Simulation summary

ordered Sn0.25Si0.75O2 (No. 5), neutral oxygen vacancy defect (Vac(O)) (site 3 of 4), 24 atoms per supercell by HSE06@PBE → computed widest gap near the Fermi level 5.428 eV, computed gap between filled and empty levels 5.428 eV
NiAs-type MgTe (P63/mmc) by HSE06 hybrid DFT → computed widest gap near the Fermi level 1.406 eV, computed gap between filled and empty levels 1.406 eV [observed: MgTe (F-43m): band gap 3.5 eV (quoted in the Experimental column of Table 1)]
Mg2ZnO3 (No. 40), chlorine dopant on an oxygen site (Cl(O)) (site 1 of 3), 1 of 12 replaced by EV93 → computed widest gap near the Fermi level 2.469 eV, computed gap between filled and empty levels 0.000 eV
Pb4S2SeTe (P4mm), Sb substituting for Te, 1 in 4 by r2SCAN meta-GGA (remark: doubtful: the moment doesn't fit the electron count, so bands are partly filled on this k-mesh) → computed widest gap near the Fermi level 0.264 eV, computed gap between filled and empty levels 0.000 eV
Mg2HfTiN4 (P2/m), Nb substituting for Hf, 1 in 4 by r2SCAN meta-GGA → computed widest gap near the Fermi level 0.856 eV, computed gap between filled and empty levels 0.000 eV
ordered W0.5Mo0.5Se0.5Te1.5 (No. 156), antimony dopant on a tungsten site (Sb(W)) (next to 6 Se), with 12.5% antimony by r2SCAN+rVV10 → computed widest gap near the Fermi level 0.335 eV, computed gap between filled and empty levels 0.000 eV
CaTa4O11 (No. 182) by HSE06 hybrid DFT → computed widest gap near the Fermi level 5.161 eV, computed gap between filled and empty levels 5.161 eV [observed: band gap 4.5 eV (optical transmission)]
PdSe6Br2 (P-1), Cl substituting for Br, 1 in 6 by DFT-LDA → computed widest gap near the Fermi level 0.641 eV, computed gap between filled and empty levels 0.641 eV
ordered Mg0.375Zn0.625Se0.5Te0.5 (No. 6), iodine dopant on a tellurium site (I(Te)) (site 3 of 4), 1 of 8 replaced by HSE06 hybrid DFT → computed widest gap near the Fermi level 1.948 eV, computed gap between filled and empty levels 0.000 eV
GeBi2Te4 (No. 166), platinum dopant on a germanium site (Pt(Ge)), 1 of 4 replaced by ωB97X (remark: doubtful) → computed widest gap near the Fermi level 4.091 eV, computed gap between filled and empty levels 4.091 eV [observed: undoped GeBi2Te4 (R-3m): band gap 0.18 eV]
ordered Cd0.5Zn0.5Te (No. 8) by DFT (PBEsol) → computed widest gap near the Fermi level 0.878 eV, computed gap between filled and empty levels 0.878 eV
Al4GaB7P12 (No. 156), mid pair by B3PW91 → computed widest gap near the Fermi level 1.407 eV, computed gap between filled and empty levels 1.407 eV
CaWO4 (I41/amd), Nb substituting for W, 1 in 6 by CAM-B3LYP → computed widest gap near the Fermi level 5.349 eV, computed gap between filled and empty levels 3.374 eV, net spin moment of the cell 1 μB, largest spin moment on one atom 0.264 μB
ordered Sn0.5GeSi1.5N4 (No. 6), neutral germanium vacancy defect (Vac(Ge)) (site 2 of 2), 28 atoms per supercell by DFT (PBEsol) (remark: doubtful: the moment doesn't fit the electron count, so bands are partly filled on this k-mesh) → computed widest gap near the Fermi level 1.671 eV, computed gap between filled and empty levels 0.000 eV
SeO2 (Pmc21), Sb substituting for Se (site 2 of 2), 1 in 8 by HSE06+D3(BJ) → computed widest gap near the Fermi level 1.978 eV, computed gap between filled and empty levels 1.446 eV, net spin moment of the cell 1 μB, largest spin moment on one atom 0.288 μB
ordered Ga2.5Al0.5N2P (No. 146) by HSE03 → computed widest gap near the Fermi level 1.185 eV, computed gap between filled and empty levels 1.185 eV
ordered In0.25Ga0.5Al0.25P (No. 38) by HSE06 hybrid DFT → computed widest gap near the Fermi level 2.140 eV, computed gap between filled and empty levels 2.140 eV
Rb3LaCl6 (No. 148), sulfur dopant on a chlorine site (S(Cl)), 1 of 18 replaced by HISS (remark: doubtful) → computed widest gap near the Fermi level 2.769 eV
CoB2O4 (C2/c), Ga substituting for Co, 12.5% Ga by HISS (remark: not the ground state; doubtful) → computed widest gap near the Fermi level 1.471 eV
InGaS3 (No. 169), lead dopant on an indium site (Pb(In)), 1 of 6 replaced by r2SCAN meta-GGA → computed widest gap near the Fermi level 1.736 eV, computed gap between filled and empty levels 0.000 eV [observed: undoped InGaS3 (P61): band gap 2.73 eV (imaging spectroscopic ellipsometry)]
NaYPO4F (No. 12) by LMBJ → computed widest gap near the Fermi level 7.915 eV, computed gap between filled and empty levels 7.915 eV
Zn2Si2PAs3 (C2) by PBEsol+D3(BJ) → computed widest gap near the Fermi level 1.053 eV, computed gap between filled and empty levels 1.053 eV
HfO2 (No. 137), tungsten dopant on a hafnium site (W(Hf)), with 6.25% tungsten by HSE06 hybrid DFT → computed widest gap near the Fermi level 3.143 eV, computed gap between filled and empty levels 3.143 eV, net spin moment of the cell 2 μB, largest spin moment on one atom 1.149 μB [observed: undoped HfO2 (phase not stated): band gap 5.8 eV (approximate value)]
BiAlO3 (No. 99), germanium dopant on a bismuth site (Ge(Bi)), 1 of 8 replaced by RS-DDH → computed widest gap near the Fermi level 1.737 eV, computed gap between filled and empty levels 1.737 eV, net spin moment of the cell 1 μB, largest spin moment on one atom 0.220 μB